Calculated properties

With r2SCAN+rVV10, we obtain for LaMnRuO6 (P312) a formation energy of -2.3 eV atom⁻¹. With r2SCAN, we obtain for Ni2Pd6Ag (I4/mmm, no. 139) a formation energy of 0.0 eV atom⁻¹. Calculations on titanium sesquisulfide (Ti2S3) (C2/m, no. 12) with r2SCAN+rVV10 yield a formation energy of -1.7 eV atom⁻¹. With r2SCAN, we obtain for CrIr2Ag (P4/mmm, no. 123) a formation energy of -0.1 eV atom⁻¹. Calculations on ordered Ba0.5Ca0.5AuAs (Pnnm, no. 58) with r2SCAN yield a formation energy of -1.0 eV atom⁻¹. With r2SCAN+rVV10, we obtain for RuO(NO3)2 (P4bm, no. 100) a formation energy of -0.5 eV atom⁻¹. Calculations on Sr2MgZn2O5 (C2/m, no. 12) with r2SCAN yield a formation energy of -2.4 eV atom⁻¹. With r2SCAN+rVV10, we obtain for NiCuAuSe (Pmm2, no. 25) a formation energy of -0.1 eV atom⁻¹. Calculations on IrAsS3 (Pnma, no. 62) with r2SCAN+rVV10 yield a formation energy of -0.4 eV atom⁻¹. With r2SCAN+U, we obtain for Ba2NiPdO5 (C2/m, no. 12) a formation energy of -1.9 eV atom⁻¹. With r2SCAN, we obtain for triuranium silicide (U3Si) (I4/mmm, no. 139) a formation energy of -0.3 eV atom⁻¹. In the lab, U3Si (I4/mcm) shows a formation enthalpy of -105 kJ/mol, or -0.271 eV per atom (at 298 K, by calorimetry). Calculations on Zn3O2(CO3) (P2/m, no. 10) with r2SCAN+rVV10 yield a formation energy of -1.6 eV atom⁻¹.